YSc3C2Te2 [P3m1] | r2SCAN meta-GGA (remark: metallic, and in good metals electrons carry most of the heat) | κe (Wiedemann–Franz, 300 K): 12 W/(m·K) | bulk-to-shear modulus ratio: 1.59 | longitudinal sound velocity: 5.89 km s⁻¹ | speed of sound (transverse waves): 3.44 km s⁻¹ | average sound velocity: 3.82 km s⁻¹ | Debye temperature: 424 K | minimum phonon thermal conductivity: 0.99 W/(m·K)
Sc2MgHf [P4/mmm, no. 123] | r2SCAN meta-GGA (remark: metallic, and in good metals electrons carry most of the heat) | κe (Wiedemann–Franz, 300 K): 13 W/(m·K) | bulk-to-shear modulus ratio: 1.68 | longitudinal sound velocity: 4.66 km s⁻¹ | speed of sound (transverse waves): 2.68 km s⁻¹ | average sound velocity: 2.98 km s⁻¹ | Debye temperature: 310 K | minimum phonon thermal conductivity: 0.68 W/(m·K)
Pd6Ag2B [Fm-3m, no. 225] | r2SCAN meta-GGA (remark: metallic, and in good metals electrons carry most of the heat) | κe (Wiedemann–Franz, 300 K): 250 W/(m·K) | bulk-to-shear modulus ratio: 3.73 | longitudinal sound velocity: 4.44 km s⁻¹ | speed of sound (transverse waves): 1.97 km s⁻¹ | average sound velocity: 2.22 km s⁻¹ | Debye temperature: 270 K | minimum phonon thermal conductivity: 0.78 W/(m·K)
SrZnSn [P63/mmc, no. 194] | r2SCAN meta-GGA (remark: metallic, and in good metals electrons carry most of the heat) | κe at 300 K (Wiedemann–Franz, PBEsol+SOC): 10 W/(m·K) | bulk-to-shear modulus ratio: 1.28 | longitudinal sound velocity: 4.06 km s⁻¹ | speed of sound (transverse waves): 2.51 km s⁻¹ | average sound velocity: 2.77 km s⁻¹ | Debye temperature: 271 K | minimum phonon thermal conductivity: 0.55 W/(m·K)
rock-salt holmium monoselenide [Fm-3m, no. 225] | r2SCAN meta-GGA (remark: metallic, and in good metals electrons carry most of the heat) | κe at 300 K (Wiedemann–Franz, PBEsol): 27 W/(m·K) | bulk-to-shear modulus ratio: 2.54 | longitudinal sound velocity: 3.98 km s⁻¹ | speed of sound (transverse waves): 2.02 km s⁻¹ | average sound velocity: 2.27 km s⁻¹ | Debye temperature: 237 K | minimum phonon thermal conductivity: 0.55 W/(m·K)
WPt2Cu [P4/mmm] | r2SCAN meta-GGA (remark: metallic, and in good metals electrons carry most of the heat) | κe (Wiedemann–Franz, 300 K): 66 W/(m·K) | bulk-to-shear modulus ratio: 2.23 | longitudinal sound velocity: 4.65 km s⁻¹ | speed of sound (transverse waves): 2.46 km s⁻¹ | average sound velocity: 2.75 km s⁻¹ | Debye temperature: 337 K | minimum phonon thermal conductivity: 0.90 W/(m·K)
NbPd6Zn [P4/mmm, no. 123] | r2SCAN meta-GGA (remark: metallic, and in good metals electrons carry most of the heat) | κe (Wiedemann–Franz, 300 K): 41 W/(m·K) | bulk-to-shear modulus ratio: 2.53 | longitudinal sound velocity: 5.08 km s⁻¹ | speed of sound (transverse waves): 2.59 km s⁻¹ | average sound velocity: 2.90 km s⁻¹ | Debye temperature: 351 K | minimum phonon thermal conductivity: 0.94 W/(m·K)
Y4SiSe2S [P2/m, no. 10] | r2SCAN meta-GGA (remark: metallic, and in good metals electrons carry most of the heat) | κe (Wiedemann–Franz, 300 K): 31 W/(m·K) | bulk-to-shear modulus ratio: 1.54 | longitudinal sound velocity: 5.45 km s⁻¹ | speed of sound (transverse waves): 3.21 km s⁻¹ | average sound velocity: 3.56 km s⁻¹ | Debye temperature: 369 K | minimum phonon thermal conductivity: 0.80 W/(m·K)
TiAuZn2 [F-43m] | r2SCAN meta-GGA (remark: metallic, and in good metals electrons carry most of the heat) | κe (Wiedemann–Franz, 300 K): 19 W/(m·K) | bulk-to-shear modulus ratio: 5.33 | longitudinal sound velocity: 4.09 km s⁻¹ | speed of sound (transverse waves): 1.58 km s⁻¹ | average sound velocity: 1.80 km s⁻¹ | Debye temperature: 215 K | minimum phonon thermal conductivity: 0.65 W/(m·K)
Mg3TiNi2 [Fd-3m, no. 227] | r2SCAN meta-GGA (remark: metallic, and in good metals electrons carry most of the heat) | κe (Wiedemann–Franz, 300 K): 25 W/(m·K) | bulk-to-shear modulus ratio: 1.62 | longitudinal sound velocity: 6.20 km s⁻¹ | speed of sound (transverse waves): 3.61 km s⁻¹ | average sound velocity: 4.00 km s⁻¹ | Debye temperature: 472 K | minimum phonon thermal conductivity: 1.2 W/(m·K)
HfCo2Si2 [I4/mmm, no. 139] | r2SCAN meta-GGA (remark: metallic, and in good metals electrons carry most of the heat) | κe (Wiedemann–Franz, 300 K): 60 W/(m·K) | bulk-to-shear modulus ratio: 1.68 | longitudinal sound velocity: 6.44 km s⁻¹ | speed of sound (transverse waves): 3.71 km s⁻¹ | average sound velocity: 4.12 km s⁻¹ | Debye temperature: 520 K | minimum phonon thermal conductivity: 1.4 W/(m·K)
CaRu2GeP [I4mm, no. 107] | r2SCAN meta-GGA (remark: metallic, and in good metals electrons carry most of the heat) | κe (Wiedemann–Franz, 300 K): 27 W/(m·K) | bulk-to-shear modulus ratio: 1.66 | longitudinal sound velocity: 5.66 km s⁻¹ | speed of sound (transverse waves): 3.27 km s⁻¹ | average sound velocity: 3.63 km s⁻¹ | Debye temperature: 421 K | minimum phonon thermal conductivity: 1.0 W/(m·K)
tau-boride Zr2Ni21B6 | r2SCAN meta-GGA (remark: metallic, and in good metals electrons carry most of the heat) | κe (Wiedemann–Franz, 300 K): 27 W/(m·K) | bulk-to-shear modulus ratio: 2.65 | longitudinal sound velocity: 6.54 km s⁻¹ | speed of sound (transverse waves): 3.28 km s⁻¹ | average sound velocity: 3.68 km s⁻¹ | Debye temperature: 508 K | minimum phonon thermal conductivity: 1.6 W/(m·K)
PrSn3 [Pm-3m, no. 221] | r2SCAN meta-GGA (remark: metallic, and in good metals electrons carry most of the heat) | κe (Wiedemann–Franz, 300 K): 24 W/(m·K) | bulk-to-shear modulus ratio: 2.93 | longitudinal sound velocity: 3.41 km s⁻¹ | speed of sound (transverse waves): 1.65 km s⁻¹ | average sound velocity: 1.86 km s⁻¹ | Debye temperature: 184 K | minimum phonon thermal conductivity: 0.41 W/(m·K)
hcp gold | r2SCAN meta-GGA (remark: metallic, and in good metals electrons carry most of the heat) | κe (Wiedemann–Franz, 300 K): 210 W/(m·K) | bulk-to-shear modulus ratio: 6.51 | longitudinal sound velocity: 3.14 km s⁻¹ | speed of sound (transverse waves): 1.12 km s⁻¹ | average sound velocity: 1.28 km s⁻¹ | Debye temperature: 146 K | minimum phonon thermal conductivity: 0.44 W/(m·K) [expt.: Au (Fm-3m): longitudinal speed of sound = 3.24 km/s (approximate), mean speed of sound = 1.362 km/s (Debye average of CRC Handbook measured speeds); Au (phase not stated): transverse speed of sound = 1.2 km/s (hard drawn, isotropic), Debye temperature = 165 K (low temperature limit)]
ScCuSi [Pnma, no. 62] | r2SCAN meta-GGA (remark: metallic, and in good metals electrons carry most of the heat) | κe (Wiedemann–Franz, 300 K): 15 W/(m·K) | bulk-to-shear modulus ratio: 1.77 | longitudinal sound velocity: 6.60 km s⁻¹ | speed of sound (transverse waves): 3.75 km s⁻¹ | average sound velocity: 4.17 km s⁻¹ | Debye temperature: 497 K | minimum phonon thermal conductivity: 1.3 W/(m·K)
Pd2Cu [I4/mmm] | r2SCAN meta-GGA (remark: metallic, and in good metals electrons carry most of the heat) | κe (Wiedemann–Franz, 300 K): 140 W/(m·K) | bulk-to-shear modulus ratio: 3.27 | longitudinal sound velocity: 4.76 km s⁻¹ | speed of sound (transverse waves): 2.22 km s⁻¹ | average sound velocity: 2.50 km s⁻¹ | Debye temperature: 310 K | minimum phonon thermal conductivity: 0.89 W/(m·K)
Sc5HfN4 [C2/m, no. 12] | r2SCAN meta-GGA (remark: metallic, and in good metals electrons carry most of the heat) | κe (Wiedemann–Franz, 300 K): 21 W/(m·K) | bulk-to-shear modulus ratio: 1.40 | longitudinal sound velocity: 7.38 km s⁻¹ | speed of sound (transverse waves): 4.47 km s⁻¹ | average sound velocity: 4.94 km s⁻¹ | Debye temperature: 610 K | minimum phonon thermal conductivity: 1.6 W/(m·K)
Hf2CN [R-3m, no. 166] | r2SCAN meta-GGA (remark: metallic, and in good metals electrons carry most of the heat) | κe (Wiedemann–Franz, 300 K): 67 W/(m·K) | bulk-to-shear modulus ratio: 1.33 | longitudinal sound velocity: 6.33 km s⁻¹ | speed of sound (transverse waves): 3.88 km s⁻¹ | average sound velocity: 4.29 km s⁻¹ | Debye temperature: 557 K | minimum phonon thermal conductivity: 1.5 W/(m·K)
Y3GaSi3 [Imm2, no. 44] | r2SCAN meta-GGA (remark: metallic, and in good metals electrons carry most of the heat) | κe (Wiedemann–Franz, 300 K): 23 W/(m·K) | bulk-to-shear modulus ratio: 1.34 | longitudinal sound velocity: 6.22 km s⁻¹ | speed of sound (transverse waves): 3.80 km s⁻¹ | average sound velocity: 4.20 km s⁻¹ | Debye temperature: 453 K | minimum phonon thermal conductivity: 1.0 W/(m·K)
VMo7 [P4/mmm, no. 123] | r2SCAN meta-GGA (remark: metallic, and in good metals electrons carry most of the heat) | κe (Wiedemann–Franz, 300 K): 110 W/(m·K) | bulk-to-shear modulus ratio: 2.20 | longitudinal sound velocity: 6.58 km s⁻¹ | speed of sound (transverse waves): 3.50 km s⁻¹ | average sound velocity: 3.91 km s⁻¹ | Debye temperature: 469 K | minimum phonon thermal conductivity: 1.2 W/(m·K)
Ba2Ag3In2 [Cmcm, no. 63] | r2SCAN meta-GGA (remark: metallic, and in good metals electrons carry most of the heat) | κe (Wiedemann–Franz, 300 K): 14 W/(m·K) | bulk-to-shear modulus ratio: 2.46 | longitudinal sound velocity: 3.03 km s⁻¹ | speed of sound (transverse waves): 1.55 km s⁻¹ | average sound velocity: 1.74 km s⁻¹ | Debye temperature: 169 K | minimum phonon thermal conductivity: 0.36 W/(m·K)
Pd3Te4 [Fd-3m] | r²SCAN+rVV10 (remark: metallic, and in good metals electrons carry most of the heat) | electronic thermal conductivity at 300 K from the Wiedemann–Franz law (r2SCAN): 18 W/(m·K) | bulk-to-shear modulus ratio: 5.41 | longitudinal sound velocity: 3.69 km s⁻¹ | speed of sound (transverse waves): 1.42 km s⁻¹ | average sound velocity: 1.61 km s⁻¹ | Debye temperature: 164 K | minimum phonon thermal conductivity: 0.42 W/(m·K)
Pt2Ga2Al [P-3m1, no. 164] | r2SCAN meta-GGA (remark: metallic, and in good metals electrons carry most of the heat) | κe (Wiedemann–Franz, 300 K): 82 W/(m·K) | bulk-to-shear modulus ratio: 2.70 | longitudinal sound velocity: 4.60 km s⁻¹ | speed of sound (transverse waves): 2.29 km s⁻¹ | average sound velocity: 2.57 km s⁻¹ | Debye temperature: 303 K | minimum phonon thermal conductivity: 0.80 W/(m·K)